Simulation summary

| crystal | space group | case | functional | remark | result | experiment |
|---|---|---|---|---|---|---|
| Na5AuAs2 | R-3m | - | MACE-MPA-0 (machine-learned potential) | - | c44 4.16 GPa; isotropic Poisson ratio (VRH) 0.356; polycrystalline longitudinal sound velocity 3.317 km s⁻¹; aggregate shear-wave velocity VS 1.569 km s⁻¹; θD^el 182.9 K | - |
| Mo₄IrRhAl₆ | P3̄m1 | - | PET-OMAD-S (machine-learned potential) | - | c44 110.7 GPa; isotropic Poisson ratio (VRH) 0.238; polycrystalline longitudinal sound velocity 6.709 km s⁻¹; aggregate shear-wave velocity VS 3.936 km s⁻¹; θD^el 534.8 K | - |
| B7N2P5 | I-4m2 | - | PET-OMat-S (machine-learned potential) | - | c44 166.6 GPa; isotropic Poisson ratio (VRH) 0.152; empirically predicted hardness HV 25.02 GPa; polycrystalline longitudinal sound velocity 11.48 km s⁻¹; aggregate shear-wave velocity VS 7.359 km s⁻¹; θD^el 1116 K | - |
| RhGe₂ | Fm3̄m | - | PBEsol | - | c44 20.50 GPa; isotropic Poisson ratio (VRH) 0.437; polycrystalline longitudinal sound velocity 4.506 km s⁻¹; aggregate shear-wave velocity VS 1.509 km s⁻¹; θD^el 199.4 K | - |
| ordered ScTe₀.₅S₀.₅ | R3m | - | PET-OMat-S (machine-learned potential) | - | c44 58.98 GPa; isotropic Poisson ratio (VRH) 0.249; polycrystalline longitudinal sound velocity 5.463 km s⁻¹; aggregate shear-wave velocity VS 3.159 km s⁻¹; θD^el 376.6 K | - |
| InGa₂BSb₄ | P4̄m2 | - | MACE-MPA-0 (machine-learned potential) | - | c44 30.25 GPa; isotropic Poisson ratio (VRH) 0.314; empirically predicted hardness HV 3.351 GPa; polycrystalline longitudinal sound velocity 3.822 km s⁻¹; aggregate shear-wave velocity VS 1.992 km s⁻¹; θD^el 218.8 K | - |
| CsCuBr3 | I4/mmm | - | PBEsol | - | c44 10.16 GPa; isotropic Poisson ratio (VRH) 0.330; polycrystalline longitudinal sound velocity 2.279 km s⁻¹; aggregate shear-wave velocity VS 1.147 km s⁻¹; θD^el 124.5 K | - |
| MgAu8 | I4/mmm | - | EAM (force field) | - | c44 42.55 GPa; isotropic Poisson ratio (VRH) 0.413; polycrystalline longitudinal sound velocity 3.214 km s⁻¹; aggregate shear-wave velocity VS 1.237 km s⁻¹; θD^el 161.5 K | - |
| Hf₃PdCoNiAl₃ | P6̄ | - | PET-OMat-S (machine-learned potential) | - | c44 95.52 GPa; isotropic Poisson ratio (VRH) 0.303; polycrystalline longitudinal sound velocity 4.794 km s⁻¹; aggregate shear-wave velocity VS 2.547 km s⁻¹; θD^el 335.1 K | - |
| Ge4SSe3 | P4/mmm | - | PET-OMAD-S (machine-learned potential) | - | c44 15.29 GPa; isotropic Poisson ratio (VRH) 0.288; polycrystalline longitudinal sound velocity 4.369 km s⁻¹; aggregate shear-wave velocity VS 2.384 km s⁻¹; θD^el 287.4 K | - |
| AuCuSb | F4̄3m | - | optB88-vdW | - | c44 8.09 GPa; isotropic Poisson ratio (VRH) 0.474; polycrystalline longitudinal sound velocity 2.991 km s⁻¹; aggregate shear-wave velocity VS 0.668 km s⁻¹; θD^el 81.49 K | - |
| Y₄Cu₂ZnGa | R3̄m | - | PET-OMat-S (machine-learned potential) | - | c44 25.96 GPa; isotropic Poisson ratio (VRH) 0.299; polycrystalline longitudinal sound velocity 4.189 km s⁻¹; aggregate shear-wave velocity VS 2.242 km s⁻¹; θD^el 265.9 K | - |
| LaCrRh₆ | P4/mmm | - | MACE-MPA-0 (machine-learned potential) | - | c44 63.48 GPa; isotropic Poisson ratio (VRH) 0.323; polycrystalline longitudinal sound velocity 4.924 km s⁻¹; aggregate shear-wave velocity VS 2.521 km s⁻¹; θD^el 335.9 K | - |
| TiMo₈ | I4/mmm | - | EAM (force field) | - | c44 109.3 GPa; isotropic Poisson ratio (VRH) 0.295; polycrystalline longitudinal sound velocity 6.396 km s⁻¹; aggregate shear-wave velocity VS 3.446 km s⁻¹; θD^el 456.6 K | - |
| Ir₃Ge₄ | R3̄m | - | MACE-MPA-0 (machine-learned potential) | - | c44 70.77 GPa; isotropic Poisson ratio (VRH) 0.380; polycrystalline longitudinal sound velocity 4.149 km s⁻¹; aggregate shear-wave velocity VS 1.827 km s⁻¹; θD^el 239.0 K | - |
| Ta₃WSi₂C₆ | P3m1 | - | MACE-MPA-0 (machine-learned potential) | - | c44 41.55 GPa; isotropic Poisson ratio (VRH) 0.363; polycrystalline longitudinal sound velocity 5.253 km s⁻¹; aggregate shear-wave velocity VS 2.436 km s⁻¹; θD^el 350.5 K | - |
| hexagonal-diamond Ge | P63/mmc | - | GFN1-xTB (tight binding) | - | c44 27.35 GPa; isotropic Poisson ratio (VRH) 0.304; empirically predicted hardness HV 4.763 GPa; polycrystalline longitudinal sound velocity 4.755 km s⁻¹; aggregate shear-wave velocity VS 2.523 km s⁻¹; θD^el 289.7 K | Ge (Fd-3m): Poisson's ratio = 0.27 (298 K), microindentation hardness = 7.644 GPa, longitudinal speed of sound = 5400 m/s (low frequency), transverse speed of sound = 3.1 km/s (293 K); Ge (cubic, Fd-3m): Debye temperature = 366 K (300 K) |
| MnIr₂Al₄ | R3̄m | - | SevenNet-0 (machine-learned potential) | - | c44 38.88 GPa; isotropic Poisson ratio (VRH) 0.377; polycrystalline longitudinal sound velocity 5.169 km s⁻¹; aggregate shear-wave velocity VS 2.299 km s⁻¹; θD^el 312.1 K | - |
| V₅NiSi₂ | P4̄m2 | - | PET-OMat-S (machine-learned potential) | - | c44 60.96 GPa; isotropic Poisson ratio (VRH) 0.321; polycrystalline longitudinal sound velocity 6.771 km s⁻¹; aggregate shear-wave velocity VS 3.476 km s⁻¹; θD^el 496.7 K | - |
| KFeF₆ | R3̄ | - | r2SCAN | - | c44 8.88 GPa; largest local magnetic moment (spin contribution) 2.506 μ_B; isotropic Poisson ratio (VRH) 0.267; polycrystalline longitudinal sound velocity 3.506 km s⁻¹; aggregate shear-wave velocity VS 1.978 km s⁻¹; θD^el 276.0 K | - |
| HfZr2Co9 | R-3m | - | MACE-MPA-0 (machine-learned potential) | - | c44 53.82 GPa; isotropic Poisson ratio (VRH) 0.352; polycrystalline longitudinal sound velocity 5.264 km s⁻¹; aggregate shear-wave velocity VS 2.515 km s⁻¹; θD^el 355.1 K | - |
| HgSe | R3m | on the lattice of CdSe | r2SCAN | - | c44 10.39 GPa; isotropic Poisson ratio (VRH) 0.398; polycrystalline longitudinal sound velocity 3.023 km s⁻¹; aggregate shear-wave velocity VS 1.244 km s⁻¹; θD^el 136.5 K | unstrained HgSe (F-43m): Poisson's ratio = 0.361 (isotropic average of measured elastic constants); unstrained HgSe (zincblende, F-43m): Debye temperature = 151 K (from elastic constants, low-temperature limit) |
| MgSn₄Se₅ | I4/m | - | MACE-MPA-0 (machine-learned potential) | - | c44 8.88 GPa; isotropic Poisson ratio (VRH) 0.310 | - |
| K₂HgSiSe₄ | I4̄2m | - | MACE-MPA-0+D3(BJ) (machine-learned potential) | - | c44 4.86 GPa; isotropic Poisson ratio (VRH) 0.325; polycrystalline longitudinal sound velocity 2.884 km s⁻¹; aggregate shear-wave velocity VS 1.470 km s⁻¹; θD^el 163.0 K | - |
| Au₅Zn₃ | P4/mmm | - | MACE-MPA-0 (machine-learned potential) | - | c44 42.48 GPa; isotropic Poisson ratio (VRH) 0.444 | - |
| CaTiAs₂O₈ | P3̄ | - | MACE-MPA-0 (machine-learned potential) | doubtful | c44 39.82 GPa; isotropic Poisson ratio (VRH) 0.291; polycrystalline longitudinal sound velocity 6.122 km s⁻¹; aggregate shear-wave velocity VS 3.324 km s⁻¹; θD^el 457.2 K | - |
| Al₂SnTe | I4̄2d | - | SevenNet-0 (machine-learned potential) | - | c44 14.70 GPa; isotropic Poisson ratio (VRH) 0.366; polycrystalline longitudinal sound velocity 3.749 km s⁻¹; aggregate shear-wave velocity VS 1.721 km s⁻¹; θD^el 183.4 K | - |
| CaAlBSnO₆ | R3 | - | PET-OMat-S (machine-learned potential) | - | c44 34.26 GPa; isotropic Poisson ratio (VRH) 0.359; polycrystalline longitudinal sound velocity 5.864 km s⁻¹; aggregate shear-wave velocity VS 2.750 km s⁻¹; θD^el 399.1 K | - |
| CoSn | Pm3̄m | on the lattice of CoAl | PBEsol | - | c44 182.9 GPa; isotropic Poisson ratio (VRH) 0.384; polycrystalline longitudinal sound velocity 7.067 km s⁻¹; aggregate shear-wave velocity VS 3.066 km s⁻¹; θD^el 460.2 K | - |
| BeMnTe₂ | I4̄2d | - | MACE-MPA-0 (machine-learned potential) | not the ground state | c44 29.92 GPa; isotropic Poisson ratio (VRH) 0.294; polycrystalline longitudinal sound velocity 4.049 km s⁻¹; aggregate shear-wave velocity VS 2.188 km s⁻¹; θD^el 240.7 K | - |
| LiLuPdGe | F4̄3m | - | r2SCAN | - | c44 65.51 GPa; isotropic Poisson ratio (VRH) 0.314; polycrystalline longitudinal sound velocity 4.166 km s⁻¹; aggregate shear-wave velocity VS 2.171 km s⁻¹; θD^el 284.5 K | - |
| Nb₂MoNi | Fm3̄m | - | r2SCAN | doubtful: the cells may be in different spin or electronic states, so their differences needn't come from the stated change | c44 74.95 GPa | - |